Calculated properties

CdN2Si(010) surface (space group Pna21), 16.7 Å thin film by r2SCAN meta-GGA => surface energy 1.92 J/m²
KO8P2Sb (space group R-3), N replacing O (4-fold site), sublattice concentration 1/32 by MACE-MPA-0 (machine-learned potential) => substitution energy 5.32 eV
SrPd5Bi2 (space group Immm) by GGA-PBEsol (remark: without LO-TO splitting) => highest zone-center phonon frequency 187 cm⁻¹
Sb2SeTe2 (space group P21/m), nanosheet, 1 layer thick by HSE12s => calculated band gap 1.15 eV [observed: bulk Sb2SeTe2 (R-3m): band gap 0.34 eV (296 K, optical transmission)]
MoNb2Ta3 (space group Cmmm) by r2SCAN meta-GGA => density of states within about 0.4 eV of the Fermi level 1.125 states/eV per atom, energy of mixing from Nb5Mo and Ta5Mo in the Cmmm structure -16.70 meV/atom
Mo5TaTi2 (space group Fmmm) by HSE06 hybrid DFT => volume 15.7 Å³ per atom
Bi2Hf3NiZr3 (space group P31m), neutral vacant Hf site, 27-atom supercell, referenced to the pure elements by optB88-vdW (remark: doubtful: it includes the strain energy of another functional's geometry) => formation energy 2.55 eV
TiW2Mn, (110) film, about 9 Å thick, with Hf for the outermost Ti by GGA-PBEsol => mean distance to the nearest neighbour 2.553 Å, height between the outermost atoms 6.996 Å, distance from a replaced site to the nearest atom of the rest of the film 2.689 Å
AgAuMg2 (space group P4/mmm), neutral Au antisite on the Ag site, simulation box of 32 atoms by r2SCAN meta-GGA => mean outward shift of the defect site's first shell of neighbours -0.032 Å, largest shift of a host atom 0.054 Å
Al2Ga3In3Sb8 (space group Cm), Si replacing Ga (site 1 of 3), sublattice concentration 1/9 by DFT-LDA (remark: doubtful: it includes the strain energy of another functional's geometry) => substitution energy 1.17 eV
Ag4Au5Zn (space group P4/mmm) by GGA-PBEsol => elastic constant C33 167.8 GPa, elastic constant C44 44.41 GPa, Poisson's ratio (Hill average) 0.401, longitudinal speed of sound in a polycrystal 3.542 km/s, transverse speed of sound in a polycrystal 1.440 km/s, elastic Debye temperature 190.7 K
NbO5V (space group Pnma), Hf replacing Nb, sublattice concentration 1/4 by GGA-PBEsol (remark: doubtful) => substitution energy 0.17 eV
Hg2MgS3(100) surface (space group Cmc21), 12.3 Å thin film by N12 => electron affinity 4.27 eV
AgAuPt8 (space group P2/m) by r2SCAN meta-GGA => formation energy 0.00 eV per atom
Mg5Y (space group R32), neutral vacant Mg site (next to 9 Mg and 3 Y), simulation box of 24 atoms by DFT-LDA => density of states within about 0.4 eV of the Fermi level 0.676 states/eV per atom
AgAl3(100) surface (space group P4/nmm), 12.9 Å thin film by r2SCAN meta-GGA (remark: doubtful) => density of states within about 0.2 eV of the Fermi level 0.346 states/eV per atom